Computed values

Crystal & Space group & System & Functional & Remark & Result & observed \\
\hline
monoclinic V$_{3}$NbB$_{4}$ & Cm, monoclinic & - & DFT (r2SCAN) & - & mean distance from Nb to its 7 nearest neighbours 2.329 Å; mean distance from V to its 7 nearest neighbours 2.300 Å & - \\
monoclinic AlScLu$_{2}$O$_{6}$ & C2/m, monoclinic & scandium-site titanium ($\mathrm{Ti_{Sc}}$), sublattice concentration 1/4 & hybrid DFT (HSE06) & - & lattice constant a 9.244 Å; lattice constant b 5.355 Å; lattice constant c 5.314 Å; mean distance from the doped site to its 6 nearest neighbours 2.035 Å; change in volume per atom -0.626 % & - \\
monoclinic Y$_{6}$CSe$_{5}$ & C2/m, monoclinic & - & DFT (r2SCAN) & - & calculated band gap 0.00 eV & - \\
RhPt2CuAl8 & P422 & - & vdW-DF-cx & - & density of states within about 0.4 eV of the Fermi level 0.412 states/eV per atom & - \\
Y3Sc3AsS5 & Cm & - & r²SCAN+SOC & - & formation energy -2.13 eV/atom & - \\
InAuCuBi & P3m1 & neutral In vacancy, 36-atom cell & DFT (r2SCAN) & - & mean outward shift of the defect site's first shell of neighbours 0.123 Å; largest shift of a host atom 0.206 Å & - \\
tetragonal PbMgCs$_{2}$P$_{2}$ & P$\bar{4}$m2, tetragonal & - & DFT (r2SCAN) & - & calculated band gap 0.00 eV & - \\
cubic BiIrSc & F$\bar{4}$3m, cubic & - & DFT (PBEsol) & - & calculated band gap 0.00 eV & - \\
Ni3Al2 & Fdd2 & (100) surface, 8.4 Å film & r²SCAN+rVV10 & - & work function 4.86 eV & - \\
Rh$_{2}$FeGe & - & (100) film, film thickness ~8 Å, plane indexed on the ordered lattice, Co replacing the outermost Fe atoms & DFT (PBEsol) & - & density of states within about 0.2 eV of the Fermi level 0.989 states/eV per atom; spin polarisation near the Fermi level -32.97 %; largest spin moment on one atom 2.996 μB & - \\
tetragonal Rh$_{2}$SrB$_{2}$N & I4/mmm, tetragonal & neutral vacant nitrogen site ($\mathrm{Va_{N}}$), 30-atom supercell, referenced to the pure elements & TM & doubtful: it includes the strain energy of another functional's geometry & formation energy 1.79 eV & - \\
Pt2Cu3Zn3 & Pmmm & neutral Cu vacancy (next to 2 Cu, 4 Pt and 6 Zn), 32-atom cell & hybrid DFT (HSE06) & - & density of states within about 0.4 eV of the Fermi level 0.241 states/eV per atom & - \\
monoclinic BiAt & C2/m, monoclinic & bismuth-site lead ($\mathrm{Pb_{Bi}}$) (5-fold site), sublattice concentration 1/12 & rVV10 & - & substitution energy -0.10 eV & - \\
La2Y3PdPt & P-1 & - & PET-OMat-S (machine-learned potential) & - & transverse speed of sound in a polycrystal 1.770 km/s; elastic Debye temperature 192.4 K & - \\
wurtzite-stannite Cu$_{2}$MgSiS$_{4}$ & - & sulfur-site chlorine ($\mathrm{Cl_{S}}$) (site 2 of 3), sublattice concentration 1/16 & DFT (r2SCAN) & - & net spin moment of the cell 1 μB; largest spin moment on one atom 0.281 μB & - \\
cubic Ir$_{2}$Pu & Fd$\bar{3}$m, cubic & neutral vacant plutonium site ($\mathrm{Va_{Pu}}$), 24 atoms per supercell & BEEF-vdW & - & density of states within about 0.4 eV of the Fermi level 2.013 states/eV per atom; spin polarisation near the Fermi level 76.31 %; net spin moment of the cell 31.96 μB; largest spin moment on one atom 5.051 μB & - \\
orthorhombic In$_{4}$Au$_{8}$Zr$_{5}$Hf$_{3}$ & Amm2, orthorhombic & - & DFT (r2SCAN) & - & bulk modulus 140 GPa & - \\
orthorhombic Rh$_{3}$V$_{2}$ & Immm, orthorhombic & - & PET-MAD-S 1.6 (machine-learned potential) & - & shear modulus (Hill average) 62.92 GPa; Young's modulus (Hill average) 171.6 GPa; Poisson's ratio (Hill average) 0.364; longitudinal speed of sound in a polycrystal 5.423 km/s; transverse speed of sound in a polycrystal 2.510 km/s; elastic Debye temperature 352.2 K & - \\
trigonal BiFe$_{2}$Ba$_{3}$O$_{9}$ & P$\bar{3}$m1, trigonal & neutral vacant iron site ($\mathrm{Va_{Fe}}$), 30-atom supercell, referenced to the pure elements & r²SCAN+rVV10 & doubtful: it includes the strain energy of another functional's geometry & formation energy 6.17 eV & - \\
(010) monoclinic Al$_{2}$GaAsSb$_{2}$ surface & Cm, monoclinic & 4.2 Å thin film & hybrid DFT (HSE06) & - & electron affinity 3.49 eV & - \\
tetragonal Ni$_{2}$FeAlC & P4/mmm, tetragonal & - & rev-vdW-DF2 & - & magnetic moment 0.14 μB/atom & - \\
ZrPt2Se5Te & Cm & sheet, 3 layers & TASK & doubtful & electron affinity 4.19 eV & - \\
(110) tetragonal NiMoTiHf surface & P4mm, tetragonal & 9.0 Å thin film & hybrid DFT (HSE06) & doubtful: it includes the strain energy of another functional's geometry & surface energy 2.19 J/m2 & - \\
AmP & Fm-3m & (001) surface, 11.3 Å film & SCAN+rVV10 & - & density of states within about 0.2 eV of the Fermi level 1.578 states/eV per atom; spin polarisation near the Fermi level 99.96 %; largest spin moment on one atom 6.289 μB & - \\
orthorhombic ZrPdCoSi$_{2}$ & F222, orthorhombic & - & TPSS & - & density of states within about 0.4 eV of the Fermi level 0.626 states/eV per atom & - \\
tetragonal Lu$_{2}$SbPO$_{8}$ & P$\bar{4}$2m, tetragonal & - & DFT (LDA) & doubtful: it includes the strain energy of another functional's geometry & formation energy -2.90 eV/atom & - \\
cubic AlFeCo$_{2}$ & Fm$\bar{3}$m, cubic & - & hybrid DFT (HSE06) & - & density of states within about 0.4 eV of the Fermi level 0.479 states/eV per atom; spin polarisation near the Fermi level -45.99 %; largest spin moment on one atom 3.173 μB & CoFe0.5Al0.5 (Pm-3m): ordered moment = 2.68 μB (film, 10 nm, for Fe, 300 K, XMCD sum rules) \\
orthorhombic SnCdK$_{2}$ & Cmcm, orthorhombic & neutral cadmium self-interstitial ($\mathrm{Cd_{i}}$), 32-atom supercell, referenced to the pure elements & hybrid DFT (HSE06) & doubtful: it includes the strain energy of another functional's geometry & formation energy 1.27 eV & - \\
In8As7Sb & I-42m & neutral Sb-on-As antisite (site 2 of 3), 32-atom cell, from the pure elements & hybrid DFT (HSE06) & doubtful: it includes the strain energy of another functional's geometry & formation energy 0.41 eV & - \\
(110) tetragonal CuTiHf surface & I4mm, tetragonal & 4.3 Å thin film & hybrid DFT (HSE06) & - & density of states within about 0.2 eV of the Fermi level 0.971 states/eV per atom & - \\
(111) cubic Al$_{3}$U surface & Pm$\bar{3}$m, cubic & 9.7 Å thin film & DFT (LDA) & not the ground state; doubtful & work function 3.82 eV & - \\
(110) tetragonal Al$_{4}$Co$_{5}$Cr surface & P4/mmm, tetragonal & 4.0 Å thin film & PBEsol+DMFT & - & largest lasting moment of a d shell in the paramagnet 1.101 μB; largest instantaneous moment of a d shell 2.351 μB; mass enhancement of the quasiparticles 2.165 & - \\